Relaxed structures from a DFT study of Sn on Ba's site in BaTiO3 (P4mm)

They can include metastable forms and reference structures, such as a clean host or a free molecule. Learned potentials proposed many of the starting structures, and made any amorphous part.

A periodic cell (Ba11O36SnTi12, charge +2), relaxed in r2SCAN with forces of up to 0.10 eV/Å left:
60
Lattice="-3.972 -7.944 -4.1134 3.972 -7.944 4.1134 -7.944 3.972 4.1134" pbc="T T T"
Ti -5.878 -6.013 -2.162
Ti -2.108 -9.798 -2.091
O -7.993 -5.946 -1.964
O -3.963 -5.928 -1.996
O -1.975 -3.945 -1.986
O -5.967 -7.903 -1.882
O -1.96 -7.914 -1.885
O -3.949 -9.932 -1.767
Ba -0.045 -11.974 -0.037
Ba -3.989 -7.906 0.032
Ba -7.985 -3.98 -0.037
Ba -3.98 -3.975 -0.007
O -2.029 -13.92 0.146
O -1.951 -9.931 0.125
O -5.956 -5.941 0.13
O -1.982 -5.945 0.122
O -10.374 -5.608 0.136
O -5.972 -1.976 0.102
O -1.52 -1.629 0.139
O -6.045 -9.938 0.161
Ti -6.052 -5.925 1.949
Ti -6 -1.997 1.93
Ti -1.995 -9.965 1.961
Ti -5.937 -9.901 1.998
Ti -2.031 -5.981 1.951
O -7.991 -5.931 2.012
O -1.935 -3.914 2.037
Ti -9.974 -2.027 1.951
O -3.879 -1.962 1.992
Ti -1.924 -1.91 2.008
O -1.982 -11.889 2.118
O -4.018 -9.967 2.089
O 0.037 -9.924 2.135
O -9.887 -7.959 2.057
O -6.049 -8.001 2.116
O -1.983 -7.948 2.107
O -3.956 -5.965 2.109
O 0.067 -6.003 2.082
O -5.954 -3.966 2.095
O -7.902 -1.977 2.121
O -5.953 0.02 2.121
O -7.941 -10.244 2.455
Ba -3.958 -3.962 3.972
Ba -3.977 -7.953 4.068
Ba 0.066 -7.975 4.068
O -6.021 -5.983 4.15
Ba 0.006 -3.986 4.101
Ba -7.944 -3.945 4.1
Ba -7.948 -0.005 4.09
Ba -3.995 0.016 4.082
O -1.928 -5.963 4.161
O -5.916 -9.95 4.264
O -5.861 -2.008 4.258
Ti -6.037 -6.047 5.96
Ti -1.892 -6.038 5.972
O -3.976 -5.939 6.115
Ti -6.009 -1.942 6.092
O -5.811 -4.04 6.279
O -2.133 -4.033 6.287
Sn -3.981 -4.311 7.387

A periodic cell (Ba11O36SnTi12), relaxed in r2SCAN with forces of up to 0.14 eV/Å left:
60
Lattice="-3.972 -7.944 -4.1134 3.972 -7.944 4.1134 -7.944 3.972 4.1134" pbc="T T T"
Ti -5.952 -5.968 -2.162
O -1.968 -11.923 -1.992
O -3.956 -9.953 -1.958
O -5.977 -7.932 -1.959
O -1.947 -7.935 -1.955
O -7.944 -5.943 -1.996
O -3.956 -5.917 -1.966
O -1.964 -3.942 -1.996
Ba -0.023 -11.926 -0.019
Ba -3.989 -7.928 -0.029
Ba -0.013 -7.936 -0.004
Ba -7.977 -3.97 -0.016
Ba -3.996 -3.962 -0.004
Ba -0.027 -3.947 -0.019
O -2.004 -13.879 0.129
O -5.966 -9.924 0.147
O -1.991 -9.925 0.138
O -9.914 -5.969 0.126
O -5.962 -5.955 0.141
O -1.986 -5.954 0.129
O -5.96 -1.977 0.128
O -1.996 -1.985 0.12
Ti -10.015 -5.908 1.945
Ti -10.003 -2.039 1.947
Ti -2.006 -1.929 1.946
Ti -5.953 -9.895 1.985
Ti -2.01 -9.918 1.976
Ti -6.022 -5.939 1.981
Ti -2.042 -5.931 1.969
Ti -6.01 -1.984 1.975
O -1.979 -11.911 2.129
O -3.98 -9.942 2.122
O 0.017 -9.911 2.114
O -5.967 -7.954 2.131
O -1.987 -7.955 2.13
O -3.955 -5.963 2.122
O 0.026 -5.976 2.117
O -7.923 -5.949 2.126
O -5.945 -3.966 2.123
O -1.973 -3.983 2.121
O -7.918 -1.98 2.119
O -3.945 -1.974 2.113
O -5.962 0.018 2.126
O -6.014 -11.916 2.179
O -7.935 -9.996 2.184
O 2.068 -7.934 2.19
Ba -3.983 -7.936 4.107
Ba 0.003 -7.938 4.092
Ba -3.979 -3.956 4.07
Ba -0.017 -3.963 4.103
Ba -3.988 0.006 4.104
O -5.939 -9.906 4.243
O -5.95 -5.942 4.238
O -5.949 -1.984 4.238
O -1.987 -5.95 4.252
Ti -6.004 -6.001 6.083
Ti -1.972 -5.975 6.095
Ti -6.016 -1.937 6.082
O -3.961 -5.883 6.289
Sn -4.019 -3.965 7.688

A periodic cell (Ba11O36SnTi12, charge +1, atomic moments summing to 0.8 μB), relaxed in r2SCAN with forces of up to 0.10 eV/Å left:
60
Lattice="-3.972 -7.944 -4.1134 3.972 -7.944 4.1134 -7.944 3.972 4.1134" pbc="T T T"
Ti -5.891 -6.035 -2.189
O -1.958 -11.932 -2.005
O -3.949 -9.949 -1.97
O -5.975 -7.92 -1.97
O -1.949 -7.938 -1.974
O -7.958 -5.932 -2.01
O -3.957 -5.923 -1.984
O -1.957 -3.95 -2.011
Ba -3.98 -7.941 -0.049
Ba -7.965 -3.984 -0.023
Ba -3.987 -3.982 -0.016
O -1.985 -13.9 0.112
O -1.989 -9.925 0.129
O -9.935 -5.955 0.111
O -5.96 -5.962 0.126
O -1.983 -5.961 0.113
O -5.959 -1.977 0.116
O -1.968 -1.972 0.095
O -5.968 -9.939 0.158
Ti -2.044 -5.991 1.948
Ti -10.024 -5.896 1.925
Ti -9.98 -2.053 1.925
Ti -1.992 -1.983 1.915
Ti -2.005 -9.969 1.959
Ti -5.915 -9.865 1.979
Ti -6.027 -5.94 1.957
Ti -6.001 -2.006 1.952
O -1.974 -11.886 2.11
O -3.986 -9.951 2.113
O 0.027 -9.903 2.104
O -5.978 -7.966 2.12
O -1.985 -7.932 2.119
O -7.918 -5.955 2.107
O -3.95 -5.964 2.105
O 0.036 -5.982 2.106
O -5.945 -3.965 2.103
O -1.963 -3.954 2.097
O -7.919 -1.984 2.104
O -3.942 -1.967 2.09
O -5.972 0.024 2.111
O -6.083 -11.917 2.238
O -7.932 -10.062 2.238
O 2.124 -7.941 2.226
Ba -3.967 -3.962 4.003
Ba -7.965 -7.962 4.083
Ba 0.022 -7.956 4.083
Ba -3.972 -7.936 4.097
Ba -7.952 -3.974 4.092
Ba -0.009 -3.975 4.085
Ba -7.966 0.013 4.085
Ba -3.982 -0.004 4.091
O -5.947 -9.925 4.23
O -5.941 -5.943 4.239
O -1.989 -5.94 4.247
O -5.937 -1.997 4.239
Ti -6.025 -6.039 6.075
Ti -1.906 -6.022 6.079
Ti -6.037 -1.912 6.077
O -3.968 -5.832 6.332
Sn -3.984 -3.991 7.418

A periodic cell (Ba11O36SnTi12, charge +2), relaxed in r2SCAN with forces of up to 0.15 eV/Å left:
60
Lattice="-3.972 -7.944 -4.1134 3.972 -7.944 4.1134 -7.944 3.972 4.1134" pbc="T T T"
O -1.944 -7.93 -2.008
Ti -5.882 -5.989 -2.039
O -3.898 -9.958 -1.946
O -3.906 -5.915 -1.947
O -5.908 -7.943 -1.808
Ba -3.93 -7.938 -0.002
Ba -7.939 -3.983 -0.043
Ba -3.971 -3.945 -0.021
O -5.956 -9.963 0.105
O -1.944 -9.941 0.105
O -9.921 -5.935 0.095
O -5.931 -5.936 0.054
O -1.945 -5.937 0.088
O -5.944 -1.989 0.068
O -1.72 -1.564 0.109
Ti -1.981 -9.898 1.929
Ti -6.021 -6.016 1.941
Ti -10.006 -5.873 1.905
Ti -2.032 -5.889 1.909
Ti -9.98 -2.057 1.897
Ti -6.035 -2.017 1.921
O -1.966 -12.001 2.012
Ti -5.887 -10.011 1.967
O 1.898 -7.939 2.003
O -1.959 -3.933 2.014
O -3.866 -1.925 2.02
Ti -1.97 -1.859 2.046
O -3.922 1.952 2.037
O -5.844 -11.891 2.113
O 0.032 -9.971 2.085
O -3.952 -9.926 2.084
O -9.855 -8.003 2.1
O -5.994 -7.958 2.06
O -1.945 -7.971 2.079
O -3.932 -5.963 2.064
O -7.891 -5.943 2.067
O 0.033 -5.925 2.096
O -5.923 -3.923 2.077
O -7.915 -1.968 2.058
O -9.851 0.079 2.089
O -6.013 0.09 2.07
Ba -7.966 -8.029 4.044
Ba -3.955 -7.949 4.041
Ba -7.958 -3.958 4.041
Ba -3.957 -3.959 3.981
Ba -7.97 0.108 4.043
Ba -0.065 -7.929 4.083
O -5.942 -5.982 4.133
Ba 0.026 -3.978 4.066
O -5.944 -1.936 4.133
Ba -3.993 0.017 4.072
O -5.956 -9.925 4.195
O 2.262 -6.374 4.241
O -2.004 -5.907 4.226
Ti -6.061 -6.03 5.942
Ti -6.073 -1.899 5.94
Ti -1.913 -5.943 6.066
O -3.973 -5.602 6.341
O -3.983 -2.308 6.335
Sn -4.549 -3.961 7.503

A periodic cell (Ba11O36SnTi12, charge +2), relaxed in r2SCAN:
60
Lattice="-3.972 -7.944 -4.1134 3.972 -7.944 4.1134 -7.944 3.972 4.1134" pbc="T T T"
Ti -5.872 -6.045 -2.147
O -1.948 -11.955 -2.005
O -1.955 -7.927 -1.968
O -7.99 -5.922 -1.989
O -3.955 -5.933 -1.982
O -1.98 -3.937 -1.978
O -3.917 -9.933 -1.817
O -5.968 -7.891 -1.831
Ba -0.049 -11.983 -0.04
Ba -3.963 -7.93 0.021
Ba -7.987 -3.99 -0.021
Ba -3.982 -3.985 0.002
O -1.976 -14.003 0.143
O -1.98 -5.958 0.121
O -10.083 -5.913 0.131
O -5.949 -5.935 0.13
O -5.968 -1.985 0.102
O -1.497 -1.516 0.143
O -6.009 -9.977 0.154
O -1.95 -9.927 0.162
Ti -9.981 -2.048 1.934
Ti -6.017 -1.996 1.937
Ti -1.978 -10.002 1.979
Ti -5.924 -9.887 2.007
Ti -2.03 -6.011 1.954
Ti -10.027 -5.876 1.952
Ti -6.045 -5.926 1.952
O -1.936 -3.859 2.011
O -3.862 -1.943 1.992
Ti -1.924 -1.922 2.043
O -1.976 -11.899 2.109
O -4.027 -9.991 2.106
O 0.031 -9.925 2.149
O -6.025 -8.008 2.099
O -1.984 -7.922 2.128
O -7.942 -5.95 2.07
O -3.946 -5.955 2.111
O 0.038 -5.975 2.09
O -5.945 -3.959 2.104
O -7.909 -1.975 2.106
O -5.965 0.024 2.088
Ba -3.96 -3.956 3.959
Ba 0.039 -7.96 4.082
Ba -3.964 -7.945 4.077
O -6.004 -6.003 4.146
Ba -7.957 -3.96 4.088
Ba 0.023 -3.995 4.092
Ba -7.969 0.021 4.08
Ba -4.003 0.022 4.093
O -5.933 -9.904 4.248
O -1.956 -5.902 4.214
O -5.901 -1.972 4.21
Ti -6.045 -6.061 5.948
Ti -1.905 -6.031 6.045
Ti -6.042 -1.917 6.047
O -4.008 -5.898 6.169
O -5.885 -4.01 6.195
O -2.218 -4.023 6.452
O -4.013 -2.236 6.47
Sn -4.146 -4.177 7.326

A periodic cell (Ba25O78SnTi26, charge +2), relaxed in r2SCAN:
130
Lattice="11.9159 3.972 0 0 11.9159 -4.1134 3.972 0 12.3402" pbc="T T T"
Ti 5.918 9.942 -2.172
Ti 9.918 10.009 -2.171
O 1.974 7.962 -2.09
O 3.939 9.944 -2.104
Ti 1.861 10.075 -2.079
O 9.975 11.934 -2.089
O 8.067 13.913 -2.119
Ti 9.988 14.031 -2.09
O 0.022 5.953 -2.016
O 5.966 7.932 -2.014
O 7.985 9.912 -2.021
O 5.992 11.906 -2.019
O 2.009 11.948 -1.878
O 11.93 13.907 -1.78
Ba 7.955 7.942 -0.051
Ba 3.964 7.954 -0.056
Ba 7.959 11.924 -0.061
Ba 3.965 3.97 -0.026
Ba 7.974 3.959 -0.032
Ba 11.917 7.909 -0.021
Ba 3.991 11.924 -0.029
Ba 11.913 11.901 -0.001
O 2.031 1.943 0.146
O 5.955 1.978 0.091
O 5.975 5.947 0.08
O 9.901 5.916 0.136
O 1.988 5.96 0.08
O 2.014 9.932 0.086
O 5.95 9.927 0.069
O 9.944 9.938 0.078
O 9.906 13.914 0.095
Ti 1.919 1.968 1.942
Ti 5.909 1.994 1.93
Ti 2.002 5.934 1.926
Ti 6 5.948 1.918
Ti 9.974 5.921 1.931
Ti 1.987 9.906 1.933
Ti 5.976 9.9 1.912
Ti 9.934 9.895 1.919
Ti 9.932 13.894 1.944
O 4.024 1.979 2.108
O 1.996 3.971 2.093
O 5.981 3.963 2.088
O 3.969 5.954 2.079
O 7.932 5.958 2.102
O 11.923 5.987 2.124
O 5.963 7.941 2.065
O 1.989 7.95 2.079
O 9.936 7.958 2.084
O 3.982 9.929 2.084
O 7.951 9.929 2.059
O 11.92 9.927 2.095
O 5.973 11.926 2.072
O 9.925 11.933 2.091
O 11.913 13.909 2.076
O 9.929 4.017 2.232
Ba 3.983 7.913 4.039
Ba 7.986 7.911 4.043
Ba 3.983 11.907 3.978
Ba 7.962 11.912 4.049
Ba 11.894 11.873 4.04
Ba 3.981 3.966 4.06
Ba 7.936 3.985 4.092
Ba 11.918 7.954 4.084
O 6.008 9.906 4.149
O 1.988 2.017 4.245
O 6.001 1.993 4.206
Ba 11.912 4.021 4.155
O 5.956 5.972 4.239
O 9.912 9.928 4.242
O 13.911 9.94 4.239
O 9.942 13.896 4.239
O 13.862 13.881 4.153
O 9.94 5.985 4.267
Ti 5.971 1.957 6.039
Ti 6.053 9.85 5.96
Ti 13.824 13.819 5.96
Ti 5.973 5.911 6.068
Ti 13.91 5.941 6.067
Ti 9.925 5.963 6.094
O 3.969 9.95 6.115
Ti 9.989 9.921 6.078
Ti 13.936 9.88 6.073
Ti 9.914 13.884 6.072
O 3.989 2.005 6.196
O 7.936 2.002 6.237
O 5.957 3.994 6.22
O 9.93 3.979 6.232
O 13.908 3.982 6.205
O 3.967 5.978 6.225
O 7.939 5.976 6.227
O 5.956 7.983 6.248
O 9.921 7.965 6.244
O 13.907 7.974 6.234
O 11.904 9.944 6.216
O 7.902 9.953 6.248
O 9.933 11.929 6.225
O 13.902 11.959 6.248
O 11.947 13.918 6.236
O 11.935 5.98 6.255
O 5.819 11.838 6.278
Sn 3.973 11.577 7.394
Ba 3.977 3.984 8.193
Ba 7.933 3.97 8.199
Ba 11.902 3.991 8.184
Ba 7.948 7.943 8.208
Ba 11.921 7.936 8.218
Ba 3.967 7.963 8.185
Ba 7.906 11.906 8.203
Ba 11.904 11.915 8.211
O 5.961 5.946 8.346
O 9.917 5.961 8.345
O 9.945 9.939 8.329
O 13.907 9.924 8.333
O 5.897 1.949 8.391
O 13.987 5.927 8.383
O 5.508 10.295 8.366
O 14.361 14.273 8.366
Ti 5.992 2.013 10.221
Ti 9.87 5.95 10.19
Ti 5.906 6.048 10.181
Ti 13.86 5.985 10.218
O 7.916 1.932 10.323
O 5.887 3.877 10.347
O 9.919 3.955 10.332
O 7.95 5.936 10.333
O 11.97 5.903 10.32
O 13.989 7.868 10.338
O 14.043 3.899 10.387
O 3.981 1.653 10.689

A periodic cell (Ba25O78SnTi26), relaxed in r2SCAN:
130
Lattice="11.9159 3.972 0 0 11.9159 -4.1134 3.972 0 12.3402" pbc="T T T"
Ti 5.907 9.934 -2.154
Ti 1.907 9.979 -2.183
Ti 9.896 9.979 -2.158
Ti 9.93 13.956 -2.187
O 1.977 7.931 -2.001
O 5.954 7.932 -2
O 3.978 9.925 -2.003
O 7.948 9.919 -2.006
O 11.913 9.921 -2.001
O 2.009 11.914 -1.969
O 5.958 11.912 -2.003
O 9.926 11.901 -2.008
O 7.946 13.9 -2.008
O 11.908 13.868 -1.97
Ba 3.96 3.972 -0.015
Ba 7.944 3.975 -0.027
Ba 7.929 7.949 -0.025
Ba 11.903 7.928 -0.029
Ba 3.951 7.951 -0.027
Ba 3.962 11.915 -0.029
Ba 7.937 11.925 -0.033
Ba 11.899 11.915 -0.016
O 1.998 2.001 0.116
O 5.95 1.984 0.108
O 1.976 5.955 0.108
O 5.949 5.96 0.111
O 9.904 5.976 0.109
O 1.973 9.932 0.122
O 5.951 9.932 0.114
O 9.919 9.929 0.112
O 9.921 13.906 0.129
Ti 1.925 1.94 1.925
Ti 1.979 5.926 1.95
Ti 9.952 5.919 1.92
Ti 5.929 1.982 1.951
Ti 5.963 5.955 1.953
Ti 1.969 9.911 1.953
Ti 5.947 9.922 1.952
Ti 9.92 9.909 1.951
Ti 9.917 13.895 1.958
O 3.978 1.981 2.106
O 1.979 3.979 2.107
O 5.951 3.975 2.107
O 9.896 3.977 2.139
O 3.965 5.962 2.107
O 7.935 5.962 2.105
O 11.912 5.99 2.138
O 5.951 7.948 2.11
O 1.976 7.95 2.111
O 9.922 7.952 2.107
O 3.968 9.934 2.106
O 7.935 9.933 2.11
O 11.909 9.933 2.108
O 5.952 11.921 2.108
O 9.917 11.922 2.114
O 11.907 13.908 2.117
Ba 3.955 3.958 4.072
Ba 7.931 3.97 4.085
Ba 11.9 3.97 4.075
Ba 3.963 7.936 4.076
Ba 7.947 7.93 4.077
Ba 11.906 7.94 4.084
Ba 3.961 11.912 4.053
Ba 7.941 11.913 4.08
Ba 11.903 11.905 4.075
O 1.973 1.985 4.24
O 5.95 1.988 4.231
O 5.946 5.959 4.235
O 9.922 5.959 4.247
O 5.946 9.935 4.235
O 9.922 9.93 4.238
O 13.894 9.929 4.235
O 9.92 13.902 4.239
O 13.9 13.908 4.237
Ti 5.946 1.976 6.068
Ti 5.946 5.938 6.072
Ti 9.919 5.949 6.076
Ti 13.886 5.938 6.069
Ti 5.986 9.896 6.071
Ti 9.94 9.926 6.077
Ti 13.9 9.897 6.073
Ti 9.912 13.899 6.076
Ti 13.861 13.862 6.075
O 3.965 1.993 6.223
O 7.931 1.995 6.23
O 5.945 3.98 6.227
O 9.92 3.98 6.235
O 13.891 3.979 6.224
O 3.963 5.963 6.225
O 7.927 5.969 6.229
O 11.907 5.967 6.232
O 5.933 7.959 6.221
O 9.917 7.957 6.232
O 13.891 7.956 6.229
O 7.925 9.949 6.22
O 11.909 9.941 6.224
O 9.927 11.922 6.229
O 13.906 11.933 6.221
O 11.919 13.915 6.218
O 3.969 10.004 6.283
O 5.878 11.911 6.287
Sn 3.956 11.91 7.652
Ba 3.957 3.979 8.204
Ba 7.93 3.979 8.2
Ba 11.901 3.971 8.2
Ba 7.929 7.944 8.207
Ba 3.956 7.967 8.198
Ba 11.896 7.951 8.206
Ba 7.912 11.914 8.204
Ba 11.894 11.913 8.211
O 13.9 5.95 8.348
O 5.943 5.96 8.347
O 5.967 9.908 8.348
O 9.916 9.929 8.342
O 13.893 9.932 8.338
O 13.873 13.885 8.339
O 5.942 1.977 8.351
O 9.918 5.956 8.353
Ti 5.97 2.026 10.189
Ti 5.914 6.006 10.19
Ti 9.882 5.959 10.193
Ti 13.849 6.001 10.188
O 7.929 1.965 10.333
O 5.936 3.946 10.334
O 9.914 3.963 10.344
O 7.937 5.947 10.339
O 11.922 5.934 10.332
O 13.911 7.92 10.333
O 3.97 1.902 10.399
O 13.977 3.967 10.405

A periodic cell (Ba25O78SnTi26, charge +1, atomic moments summing to 0.8 μB), relaxed in r2SCAN:
130
Lattice="11.9159 3.972 0 0 11.9159 -4.1134 3.972 0 12.3402" pbc="T T T"
Ti 1.91 9.993 -2.18
Ti 9.903 9.987 -2.154
Ti 9.946 13.957 -2.187
Ti 5.913 9.926 -2.15
O 1.986 7.918 -2.005
O 5.968 7.917 -1.995
O 3.99 9.916 -2.005
O 7.969 9.904 -2.004
O 11.93 9.91 -1.998
O 2.01 11.906 -1.97
O 5.971 11.899 -2.001
O 9.941 11.892 -2.008
O 7.96 13.893 -2.007
O 11.92 13.866 -1.972
Ba 3.974 3.966 -0.002
Ba 7.953 3.965 -0.015
Ba 3.963 7.941 -0.022
Ba 7.94 7.939 -0.015
Ba 11.914 7.921 -0.018
Ba 3.971 11.902 -0.031
Ba 7.951 11.912 -0.032
Ba 11.908 11.904 -0.01
O 1.988 1.977 0.118
O 5.96 1.975 0.11
O 1.988 5.946 0.109
O 5.96 5.949 0.113
O 9.931 5.951 0.118
O 1.981 9.921 0.121
O 5.964 9.919 0.114
O 9.932 9.919 0.111
O 9.934 13.897 0.131
Ti 1.936 1.937 1.928
Ti 1.992 5.918 1.95
Ti 9.974 5.902 1.926
Ti 1.98 9.893 1.949
Ti 5.963 9.904 1.949
Ti 9.933 9.889 1.95
Ti 5.944 1.973 1.952
Ti 5.981 5.94 1.955
Ti 9.931 13.875 1.957
O 3.985 1.97 2.103
O 1.986 3.969 2.106
O 5.961 3.964 2.109
O 9.913 3.967 2.139
O 7.943 5.947 2.105
O 3.97 5.954 2.111
O 11.92 5.973 2.139
O 1.986 7.946 2.115
O 5.962 7.94 2.113
O 9.935 7.947 2.105
O 3.978 9.924 2.105
O 7.943 9.924 2.113
O 11.917 9.926 2.11
O 5.962 11.916 2.104
O 9.926 11.92 2.116
O 11.919 13.901 2.123
Ba 3.971 11.904 4.008
Ba 3.969 3.943 4.069
Ba 7.946 3.955 4.088
Ba 11.91 3.961 4.088
Ba 3.977 7.917 4.072
Ba 7.968 7.915 4.07
Ba 11.915 7.931 4.085
Ba 7.958 11.895 4.073
Ba 11.912 11.886 4.069
O 1.982 1.978 4.24
O 5.962 1.977 4.231
O 5.957 5.948 4.24
O 9.933 5.95 4.249
O 5.946 9.936 4.247
O 9.931 9.924 4.245
O 13.904 9.92 4.246
O 9.93 13.893 4.249
O 13.917 13.907 4.254
Ti 5.959 1.952 6.063
Ti 5.962 5.898 6.075
Ti 9.934 5.936 6.077
Ti 13.895 5.919 6.067
Ti 6.03 9.849 6.078
Ti 9.976 9.917 6.081
Ti 13.926 9.867 6.081
Ti 13.841 13.818 6.083
Ti 9.93 13.889 6.08
O 3.975 1.991 6.222
O 7.937 1.99 6.233
O 5.955 3.979 6.23
O 9.931 3.979 6.238
O 13.9 3.976 6.222
O 3.968 5.955 6.232
O 7.932 5.969 6.23
O 11.918 5.966 6.236
O 5.93 7.966 6.226
O 9.921 7.957 6.235
O 13.9 7.954 6.235
O 11.914 9.94 6.23
O 7.917 9.957 6.225
O 9.939 11.92 6.235
O 13.926 11.938 6.228
O 11.933 13.919 6.222
O 3.968 10.048 6.345
O 5.829 11.903 6.352
Sn 3.971 11.912 7.421
Ba 3.968 3.97 8.207
Ba 7.95 3.977 8.191
Ba 11.906 3.968 8.195
Ba 7.943 7.937 8.213
Ba 11.897 7.943 8.207
Ba 3.965 7.96 8.206
Ba 7.926 11.906 8.215
Ba 11.903 11.908 8.226
O 9.927 9.921 8.345
O 13.904 9.924 8.342
O 13.896 13.892 8.342
O 5.947 1.959 8.363
O 9.926 5.949 8.358
O 13.916 5.934 8.36
O 5.955 5.951 8.351
O 5.957 9.919 8.351
Ti 6.02 2.053 10.194
Ti 5.915 6.021 10.193
Ti 9.87 5.952 10.198
Ti 13.823 6.024 10.194
O 7.929 1.945 10.336
O 5.938 3.921 10.339
O 9.92 3.948 10.349
O 7.951 5.931 10.342
O 11.942 5.914 10.339
O 13.932 7.902 10.337
O 3.976 1.848 10.457
O 14.029 3.961 10.465

A periodic cell (Ba11O36SnTi12, charge +2), relaxed in r2SCAN:
60
Lattice="-3.972 -7.944 -4.1134 3.972 -7.944 4.1134 -7.944 3.972 4.1134" pbc="T T T"
Sn -3.942 -7.626 -3.244
O -5.793 -7.902 -2.134
O -2.119 -7.895 -2.122
O -2.014 -11.924 -2.009
O -3.954 -5.997 -1.966
Ti -1.918 -10.002 -1.94
Ti -6.031 -5.903 -1.823
Ti -1.889 -5.892 -1.813
O -2.068 -9.932 -0.105
O -2.007 -1.989 -0.122
Ba -7.938 -7.951 0.048
Ba 0.027 -7.991 0.043
O -6.002 -5.977 -0.012
O -1.905 -5.952 -0.002
Ba -3.936 -11.956 0.066
Ba 0.034 -11.932 0.057
Ba -7.997 -3.958 0.078
Ba -3.945 -3.98 0.074
Ba -3.966 -7.973 0.169
O 0.013 -1.693 1.698
O -1.978 -11.959 2.027
O -0.037 -9.961 2.028
O -3.985 -5.977 2.037
O -5.946 -4.005 2.039
O -1.879 -3.932 2.036
O -7.966 -2.017 2.014
O -5.943 -0.062 2.027
Ti -5.981 -9.991 2.135
O -6 -8.057 2.114
O -1.979 -7.971 2.05
O 0.049 -6.007 2.136
O -8 -5.938 2.07
O -3.907 -1.973 2.06
O -4.063 -9.982 2.159
Ti -1.908 -9.943 2.213
Ti 2.073 -9.912 2.191
Ti -1.855 -6.022 2.196
Ti -5.888 -5.92 2.193
Ti -1.985 -2.04 2.154
Ti -5.931 -1.949 2.181
O -6.409 -10.311 4.002
O -1.956 -9.965 4.044
O 2.447 -6.329 4.016
O -5.945 -5.995 4.028
O -1.971 -6.001 4.016
O -5.978 -2.007 4.017
O -1.882 -2 3.995
O -5.895 1.982 4.008
Ba -3.944 -7.955 4.149
Ba -3.933 -4.027 4.113
Ba 0.069 -7.962 4.179
Ba -7.869 0.04 4.186
O -3.99 -2.016 5.915
O -1.962 -4.054 6.035
O -5.967 -4.025 6.037
O -5.952 -7.991 6.138
O -3.964 -6.014 6.144
O 0.064 -5.998 6.117
Ti -5.798 -2.144 6.243
Ti -2.032 -5.899 6.311

A periodic cell (Ba11O36SnTi12, charge +2), relaxed in HSE06 with forces of up to 0.19 eV/Å left:
60
Lattice="-3.972 -7.944 -4.1134 3.972 -7.944 4.1134 -7.944 3.972 4.1134" pbc="T T T"
Ti -5.887 -6.046 -2.165
Ti -2.169 -9.736 -2.125
O -8.011 -5.939 -1.953
O -3.967 -5.909 -1.981
O -1.975 -3.95 -1.982
O -5.957 -7.877 -1.857
O -1.965 -7.908 -1.862
O -3.911 -9.903 -1.717
Ba -0.068 -11.987 -0.053
Ba -8.003 -3.973 -0.06
Ba -0.018 -7.909 -0.004
Ba -4.004 -3.987 -0.005
Ba -4.002 -7.894 0.055
O -1.976 -5.94 0.137
O -5.979 -1.974 0.136
O -2.047 -13.916 0.188
O -6.06 -9.943 0.189
O -1.939 -9.936 0.167
O -5.955 -5.937 0.162
O -10.403 -5.594 0.159
O -1.484 -1.611 0.169
Ti -1.991 -9.993 1.948
Ti -2.049 -6.013 1.943
Ti -6.125 -5.893 1.945
Ti -6.06 -1.989 1.927
Ti -5.941 -9.889 1.977
O -9.866 -7.995 2.047
O -7.967 -5.917 2.009
O -1.895 -3.874 2.029
Ti -10.024 -2.005 1.95
O -3.803 -1.951 1.968
Ti -1.943 -1.933 1.971
O -1.986 -11.865 2.134
O -4.031 -9.97 2.095
O 0.05 -9.93 2.14
O -6.062 -8.025 2.122
O -1.975 -7.934 2.111
O -3.897 -5.954 2.123
O 0.112 -6.013 2.071
O -5.941 -3.968 2.106
O -7.877 -1.979 2.137
O -5.941 0.019 2.122
O -7.94 -10.273 2.488
Ba -3.95 -3.965 3.944
Ba -3.982 -7.956 4.045
Ba 0.077 -7.984 4.038
O -6.035 -6.002 4.144
Ba 0.019 -3.984 4.076
Ba -7.961 -0.001 4.08
Ba -3.99 0.026 4.055
O -1.898 -5.965 4.165
O -5.829 -2.016 4.249
O -5.905 -9.943 4.312
Ti -6.051 -6.061 5.926
Ti -1.881 -6.047 5.945
O -3.975 -5.968 6.102
Ti -6.003 -1.921 6.053
O -5.799 -4.081 6.26
O -2.145 -4.062 6.287
Sn -3.988 -4.332 7.325
